{"compound": "Al2 Ga1 P2 Sb1", "space_group": "Imm2", "method": "PET-OMAD-S (machine-learned potential)", "volume per atom [Å³/atom]": 22.9}
{"compound": "Be2 Cd1 Se2 Te4 Zn3", "space_group": "C2", "system": "under uniaxial strain of -1% in the [100] direction", "method": "r2SCAN", "volume per atom [Å³/atom]": 25.4}
{"compound": "Bi1 La1 Rb2 S4", "space_group": "P2/m", "method": "LDA", "volume per atom [Å³/atom]": 28.1}
{"compound": "MgPtPdSi", "space_group": "Pmmm", "method": "MACE-MPA-0 (machine-learned potential)", "volume per atom [Å³/atom]": 14.6}
{"compound": "As1 Ge1 Se1", "space_group": "Pnna", "system": "+1.5% (001) biaxial strain", "method": "rVV10", "volume per atom [Å³/atom]": 27.0, "measured": "unstrained As1 Ge1 Se1 (Pnna): volume = 24.94 Å³/atom (diffraction)"}
{"compound": "Ag1 As2 Co1 Pd2", "space_group": "P-4m2", "method": "PBEsol", "volume per atom [Å³/atom]": 15.1}
{"compound": "CoPt3", "space_group": "Pm-3m", "system": "+3% biaxial strain in the (001) plane", "method": "MEAM (force field)", "volume per atom [Å³/atom]": 14.6, "measured": "unstrained CoPt3 (Pm-3m): volume = 14.06 Å³/atom (diffraction)"}
{"compound": "C1 Cl1 O2 Pb1", "space_group": "C2/m", "method": "SevenNet-0 (machine-learned potential)", "volume per atom [Å³/atom]": 17.3}
{"compound": "Ba1 Y1", "space_group": "P-6m2", "method": "GAM", "volume per atom [Å³/atom]": 44.0}
{"compound": "Al4 O8 Ti1", "space_group": "C2/m", "method": "r2SCAN", "volume per atom [Å³/atom]": 10.2}
{"compound": "CTiV", "space_group": "P3m1", "system": "3 + 3 superlattice", "method": "PBEsol", "volume per atom [Å³/atom]": 11.6}
{"compound": "platinum silicide", "space_group": "P4/nmm", "method": "PET-OMAD-S (machine-learned potential)", "volume per atom [Å³/atom]": 14.4, "measured": "PtSi (Pnma): volume = 14.95 Å³/atom (diffraction)"}
{"compound": "Co1 Ir1 Pt8", "space_group": "P4/m", "method": "HSEsol", "remark": "doubtful", "volume per atom [Å³/atom]": 14.5}
{"compound": "Hf4BN", "space_group": "Cmmm", "method": "r2SCAN", "volume per atom [Å³/atom]": 16.5}
{"compound": "NaCd2GaS4", "space_group": "I-42m", "method": "r²SCAN+D3(BJ)", "volume per atom [Å³/atom]": 23.8}
{"compound": "BeLiAgGeS4", "space_group": "I-4", "method": "HSE06", "volume per atom [Å³/atom]": 19.0}